Calculated properties

NbV3O8 in Cmmm; MACE-MPA-0 (machine-learned potential); G_VRH 42.47 GPa; Hill Young's modulus E_H 118.7 GPa
CuCoZr₄ in I422, No. 97; rev-vdW-DF2; density of states N(E) averaged over approximately E_F ± 0.2 eV 1.160 states/eV per atom
YLa₅O₉ in Cm, No. 8; DFT (PBEsol); electron effective mass m* 1.31 mₑ
CdGeO₂ in P4mm, No. 99; r2SCAN+rVV10; calculated smallest direct gap 1.398 eV
PbSiGe₂ in P4̄m2, No. 115, -1.2% [100] uniaxial strain; DFT (PBEsol); atomic volume 25.7 Å³/atom
TiTaO₄ in Cmmm, No. 65, cell parameters taken from TaNbO₄; DFT (PBEsol); mean NN distance 2.022 angstrom; Ti-site bond length averaged over the 6 nearest neighbours 2.029 angstrom
AgFeVF6 in P42nm; PBE+U; formation energy from the elements -2.55 eV atom⁻¹
Sn₂NiAu in R3, No. 146; PET-OMat-S (machine-learned potential); elastic modulus C44 31.64 GPa; Poisson's ratio (Voigt–Reuss–Hill average) 0.380; polycrystalline longitudinal elastic wave velocity v_l 3.514 km/s; shear sound speed (polycrystalline) 1.545 km/s; elastic Debye temperature θ_D 190.1 K
InZnAg₆ in P4/mmm, No. 123, -0.8% [100] uniaxial strain; DFT (PBE); atomic volume 18.0 Å³/atom
Al₂Cu₃S₆ in R3, No. 146; SevenNet-l3i5 (machine-learned potential); G_VRH 17.64 GPa; Hill Young's modulus E_H 46.91 GPa; elastic modulus C11 66.43 GPa; elastic modulus C12 32.34 GPa; elastic modulus C13 31.86 GPa; elastic modulus C33 92.33 GPa
alpha-AgF2 in Pbca, +1% biaxial strain in the (001) plane; optB88-vdW (remark: doubtful: the cell may not be fully relaxed); density of states N(E) averaged over approximately E_F ± 0.4 eV 0.578 states/eV per atom; strain-induced change in total energy -0.766 meV/atom
YRbOSe in Pmm2, No. 25, cell parameters taken from RbYOS; DFT (PBEsol); mean NN distance 2.423 angstrom; Se-site bond length averaged over the 2 nearest neighbours 2.670 angstrom
Al₃InNAs₃ in Cm, No. 8; WC; calculated smallest direct gap 0.522 eV
tantalum phosphide in I4₁md, No. 109, strained +1.12% in shear between [100] and [001]; DFT (PBEsol); strain-induced change in total energy 0.690 meV/atom; shearing stress 1.265 GPa
Li2ZrSO6 in R3; PET-OMat-S+D3(BJ) (machine-learned potential); elastic modulus C44 132.9 GPa; Poisson's ratio (Voigt–Reuss–Hill average) 0.227; polycrystalline longitudinal elastic wave velocity v_l 8.309 km/s; shear sound speed (polycrystalline) 4.936 km/s; elastic Debye temperature θ_D 776.6 K
wurtzite SiGe in P63mc; DFT (PBE); bulk modulus B_0 74 GPa
GaCo₃Mn₃Ge in P4mm, No. 99, +1% [001] uniaxial strain; DFT (PBEsol); net magnetization 1.18 μ_B/atom
InGaSb₂ in Ima2, No. 46; PBE+D3; atomic volume 32.9 Å³/atom
K2AgAlCl6 in Fm-3m; PET-OMAD-S (machine-learned potential); formation energy from the elements -1.52 eV atom⁻¹
SnMg₂GeO₆ in R3, No. 146; HSE06 hybrid DFT; calculated band gap 4.66 eV
In2YAlN4 in P3m1; DFT (PBE); softest optical mode frequency at q = 0 (negative if unstable) 58.83 cm⁻¹
LaScO3 in P3m1; HSEsol; calculated band gap 5.11 eV; vs measured: LaScO3 (Pnma): band gap 6.0 eV (onset of optical conductivity)
TaSe2 in P63/mmc; PBE+D3(BJ); atomic volume 20.8 Å³/atom; vs measured: volume 21.58 Å³/atom (diffraction)
Co₆WTi in P4/mmm, No. 123, (001) plane strained biaxially by +2.25%; EAM (force field); strain-induced change in total energy 0.194 meV/atom; average in-plane stress (σ_xx + σ_yy)/2 (tensile > 0) -0.198 GPa
Ba2YNbO6 in Fm-3m; WC; calculated band gap 2.96 eV; vs measured: band gap 3.8 eV (powder, diffuse reflectance)
6H-silicon carbide; DFT (PBEsol); lattice parameter along the a axis 3.084 angstrom; unit cell dimension c 15.13 angstrom; calculated density 3.204 g/cm3; mean NN distance 1.889 angstrom; minimum distance from Si to any other atom 1.888 angstrom; vs measured: a = 3.08, c = 15.07 Å (moissanite, 6 formula units per cell), density 3.217 g/cm³ (6H, X-ray)
ZnCdSeTe in Pmm2, No. 25; DFT-LDA; formation energy from the elements -0.29 eV atom⁻¹
GeSiO₄ in P2₁/c, No. 14, +2.25% [001] uniaxial strain; r2SCAN meta-GGA; lattice parameter along the a axis 5.133 angstrom; lattice parameter b 4.266 angstrom; unit cell dimension c 5.220 angstrom; calculated density 5.279 g/cm3; mean NN distance 1.787 angstrom; minimum first-shell coordination distance d_min of Ge 1.869 angstrom
InGaBi₂S₆ in P6̄m2, No. 187, -1.5% [0001] uniaxial strain; SevenNet-0 (machine-learned potential); strain-induced change in total energy 0.880 meV/atom; uniaxial stress (tension positive) -0.735 GPa
Al₄TeSeO₂ in Fmm2, No. 42; SCAN; calculated band gap 0.00 eV
gallium arsenide, (110) plane strained biaxially by +1.2%; DFT-LDA; calculated smallest direct gap 0.224 eV; vs measured: unstrained GaAs (zincblende, F-43m): band gap 1.43 eV
RuNi in P4/mmm, No. 123, cell parameters taken from NiFe; PET-OMat-S (machine-learned potential); G_VRH 161.8 GPa; Hill Young's modulus E_H 428.4 GPa; elastic modulus C11 604.7 GPa; elastic modulus C12 299.1 GPa; elastic modulus C13 335.9 GPa; elastic modulus C33 501.5 GPa